DFT results

With AM05, we obtain for rhombohedral germanium(II) telluride a mean atomic volume of 26 Å3/atom. Experiment gives GeTe (Fm-3m) a volume of 27.16 Å³/atom (diffraction). With DFT-PBEsol, we obtain for stannite Cu2HgSnSe4 (+4.5% uniaxial strain parallel to [001]) (remark: doubtful) a σ (uniaxial, tension positive) of 1.650 GPa. Calculations on SnPbGe2Se4 (Pm, No. 6) with DFT (LDA) yield a mean atomic volume of 24 Å3/atom. With PBE0, we obtain for dimagnesium silicate (P-3m1, No. 164) a theoretical VBM–CBM gap of 7.3 eV. In experiments on Mg2SiO4 (forsterite, Pnma), the band gap is 8.7 eV (300 K, normal-incidence specular reflectance). Calculations on CuP2BiSe6 (P-31c, No. 163) with MACE-MPA-0+D3(BJ) (machine-learned potential) yield a mean atomic volume of 24 Å3/atom. Experimentally, it has a volume of 24.57 Å³/atom (293 K, diffraction). Calculations on zinc tin trioxide (R32, No. 155) (initial space group R32) with SevenNet-l3i5 (machine-learned potential) (remark: without LO-TO splitting) yield a top zone-centre optical mode of 621 cm^-1. Calculations on Zr2SnTiO8 (I-42m, No. 121) with DFT-PBE (remark: without LO-TO splitting) yield a top zone-centre optical mode of 697 cm^-1. Calculations on alpha-cristobalite germanium(IV) oxide (P4_12_12, No. 92) with DFT-r2SCAN (remark: doubtful: it includes the strain energy of another functional's geometry) yield an energy relative to the P6222 phase of -69.44 meV/atom. Calculations on BaYCuCoO5 (P4mm, No. 99) (+3% uniaxial strain parallel to [100]) with CHGNet 0.3.0 (machine-learned potential) yield a strain energy of 3.105 meV/atom and a σ (uniaxial, tension positive) of 2.223 GPa. Calculations on trigonal barium silicide with RPBE yield an E_form of -0.3 eV per atom. Experimentally, BaSi2 (Pnma) has a formation enthalpy of -36.6 kcal/mol (298 K). Calculations on YCr4As2 (Pnnm) with DFT-PBE yield a mean atomic volume of 15 Å3/atom. With PET-OMAD-S (machine-learned potential), we obtain for ZrVWC2 (R3m, No. 160) a bulk modulus B of 227 GPa. Calculations on Ba2ScNbO6 (P4/mmm, No. 123) (+2% uniaxial strain parallel to [110]) with revTPSS yield a theoretical smallest direct gap of 0.597 eV. With PBEsol+D3(BJ), we obtain for Na2InGa (F-43m, No. 216) a mean atomic volume of 21 Å3/atom. With MACE-MPA-0 (machine-learned potential), we obtain for Co2Pt2TiGe (P-6m2, No. 187) (remark: without LO-TO splitting) a top zone-centre optical mode of 239 cm^-1. With DFT-PBE, we obtain for CdZnO2 (R3m, No. 160) (under biaxial strain of -0.5% in the (11-20) plane) a lattice parameter along the a axis of 3.420 Å, a lattice parameter c of 17.14 Å, a theoretical density of 5.988 g/cm3, an avg. NN distance rNN of 2.045 Å, a shortest Cd–X distance (X in the first shell) of 2.188 Å and a distance from cadmium to the furthest atom in its first coordination sphere of 2.223 Å. Calculations on ThCr2Si2-type barium iron arsenide with DFT-PBE (remark: doubtful) yield a DOS within ~0.2 eV of EF of 0.753 states/eV per atom and a highest spin magnetic moment among all atomic sites of 1.472 μB. As measured, BaFe2As2 (I4/mmm) has an ordered moment of 0.87 μB (for Fe). Calculations on Y2Sc2InN5 (I4mm) with DFT-PBE yield a mean atomic volume of 13 Å3/atom. Calculations on Au2AgIn (Pmm2) (+1.2% shear strain between [001] and [100]) with DFT-PBE yield a theoretical VBM–CBM gap of 0.0 eV. Calculations on HfCoSiGe (Pm, No. 6) with DFT-PBEsol yield a mean atomic volume of 15 Å3/atom. With DFT-PBE, we obtain for rutile TiO2 (P42/mnm) a mean atomic volume of 11 Å3/atom. In the lab, it shows a volume of 10.39 Å³/atom (300 K, diffraction). Calculations on Sn2STe (Pm, No. 6) (under biaxial strain of -0.75% in the (010) plane) with DFT-PBEsol yield a lattice parameter along the a axis of 4.408 Å, a length of lattice vector b of 4.251 Å, a lattice parameter c of 6.158 Å, a theoretical density of 5.743 g/cm3, an avg. NN distance rNN of 2.763 Å and a shortest S–X distance (X in the first shell) of 2.629 Å. Calculations on Al2PBi (P3m1) with DFT-PBEsol (remark: without LO-TO splitting) yield a top zone-centre optical mode of 414 cm^-1. With DFT-PBEsol, we obtain for fluorite-type nickel disilicide a DOS at the Fermi level of 0.296 states/eV per atom and an average band velocity magnitude at EF of 6.649 10⁵ m/s.